AgAlTe₂ in I4̄2d, r2SCAN+rVV10 optimized structure
functional: G0W0 from PBE
computed smallest direct gap: 2.07 eV
experimental value: band gap = 2.2 eV (chalcopyrite)

Bi₂Fe₄O₉ in Pbam, geometry: r2SCAN+U
functional: r2SCANh
computed smallest direct gap: 3.02 eV
experimental value: Bi2Fe4O9 (Pbam): smallest direct gap = 2.8 eV (film, optical)

Ag8SnSe6 in Pmn21, on the r2SCAN structure
functional: PBE0
remark: it relaxed far from the starting structure
computed smallest direct gap: 1.43 eV
experimental value: band gap = 0.8 eV (powder, optical absorption)

CdNa₂S₄Sn in C2, r2SCAN+rVV10 optimized structure
functional: CAM-B3LYP
computed smallest direct gap: 5.61 eV

kyawthuite (BiO₄Sb) in C2/c
functional: r2SCAN0
computed smallest direct gap: 5.82 eV

GdFe3(BO3)4 in R32
functional: vdW-DF3-opt2
computed smallest direct gap: 1.00 eV

I₃PbTl in Cmcm, r2SCAN+rVV10 optimized structure
functional: G0W0 from r2SCAN
computed smallest direct gap: 3.36 eV
experimental value: band gap = 2.3 eV

PtAs2 in Pa-3, on the r2SCAN structure
functional: DD-RSH-CAM
computed smallest direct gap: 1.16 eV

α-Li₃N, geometry: r2SCAN
functional: evGW0
computed smallest direct gap: 2.66 eV

galaxite (Al₂MnO₄)
functional: B3LYP
computed smallest direct gap: 4.88 eV

OTeTh in P4/nmm
functional: r2SCANh
remark: it relaxed far from the starting structure
computed smallest direct gap: 1.59 eV
experimental value: optical gap = 1.45 eV (at an unstated temperature, by optical absorption, on a single crystal)

cotunnite-type Br₂Pb in Pnma, r2SCAN+rVV10 optimized structure
functional: G0W0 from r2SCAN, plus r2SCAN's shift by spin-orbit coupling
computed smallest direct gap: 4.13 eV
experimental value: band gap = 4.1 eV (8 K, two-photon excitation spectroscopy)